Compound  Space group  System  observed  Method  Remark  Result
Ga3AlAs2Sb2  R3m  +2% uniaxial strain along [1-100], other dimensions held  -  GAM  -  energy relative to the unstrained cell 2.616 meV/atom; uniaxial stress, positive in tension 1.681 GPa
ZrTi2S5Se  Cm  -  -  r2SCAN+rVV10  -  mean distance from the Ti site to its 6 nearest neighbours 2.449 Å
Nb3W5  Im-3m  -  -  HSE  -  bulk modulus 273 GPa
GaAl3N4  Amm2  -  Al0.75Ga0.25N (alloy, wurtzite, P63mc): band gap 5.25 eV (film, 300 K, deep-UV photoluminescence)  GW (G₀W₀@HSE06)  -  theoretical smallest direct gap 5.036 eV
RuPSe  P21/c  +2.25% biaxial strain parallel to (001), zero out-of-plane strain  -  PET-OMat-S (machine-learned potential)  -  lowest optical phonon at the zone centre (negative if imaginary) 123.8 cm⁻¹
CuZnBi  F-43m  at the lattice parameters of CuSnBi  -  HSE  without LO-TO splitting  top optical phonon 95 cm-1
SrZrP2O8  C2/m  -  -  r²SCAN  -  mean distance from the P site to its 4 nearest neighbours 1.538 Å
B1 lead telluride  -  +3.6% [111] uniaxial strain, lateral dimensions fixed  -  SevenNet-0 (machine-learned potential)  -  energy relative to the unstrained cell 7.591 meV/atom; uniaxial stress, positive in tension 1.879 GPa
Te2Se  P63mc  at p = 3 GPa  -  HSE06+D3(BJ)  -  volume 26.2 Å³/atom
PdTeO3  P21/m  (001) in-plane biaxial strain of -1%  -  r2SCAN+rVV10  -  theoretical band gap 0.66 eV
Li2CuAs  F-43m  -  -  GGA-PBEsol  -  energy of formation -0.49 eV/atom
MgAgInTe3  Cm  on the lattice of MgAgGaTe3  -  HSE  without LO-TO splitting  top optical phonon 285 cm-1
ZrRuAl2  F-43m  -  -  GGA-PBEsol  -  volume 15.7 Å³/atom
FeB-type TiSi  Pnma  -0.8% biaxial strain in the (100) plane  -  HSE  without LO-TO splitting  top optical phonon 481 cm-1
YAlI4  C2/m  -  -  rVV10  -  lowest optical phonon at the zone centre (negative if imaginary) 34.79 cm⁻¹
Al3BN2Sb2  P3m1  -  -  MACE-MPA-0 (machine-learned potential)  -  lowest optical phonon at the zone centre (negative if imaginary) 25.90 cm⁻¹
Ca4PBr5  C2/m  -  -  HSE  -  lowest optical phonon at the zone centre (negative if imaginary) 44.76 cm⁻¹
TeSe3O12  P2  +3% shear, axes [001] and [010]  -  HSE  -  theoretical smallest direct gap 2.811 eV
YAg2GaSi  Cmcm  -  -  BEEF-vdW  -  density of states within about 0.4 eV of the Fermi level 0.358 states/eV per atom; energy of mixing from YAg2Si2 and YAg2Ga2 in the I4/mmm structure -1.872 meV/atom
tellurium trioxide (TeO3)  R-3c  at p = 4 GPa  TeO3 (R-3c) at ambient pressure: optical gap 3.1 eV (at an unstated temperature, by diffuse reflectance)  HSE  -  theoretical band gap 3.14 eV
Cs2CaTeS  Ima2  -  -  PET-OMat-S (machine-learned potential)  -  energy of formation -1.36 eV/atom
TiPd7  Fm-3m  +3% biaxial strain parallel to (001), zero out-of-plane strain  -  GFN1-xTB (tight binding)  -  energy relative to the unstrained cell 25.60 meV/atom; mean in-plane stress, positive in tension 8.007 GPa
TiSb2Rh9  P-3m1  -  -  r²SCAN  -  volume 14.7 Å³/atom
NaLiTe  F-43m  -  -  SevenNet-0 (machine-learned potential)  -  longitudinal speed of sound in a polycrystal 2.873 km/s; transverse speed of sound in a polycrystal 1.296 km/s; elastic Debye temperature 143.5 K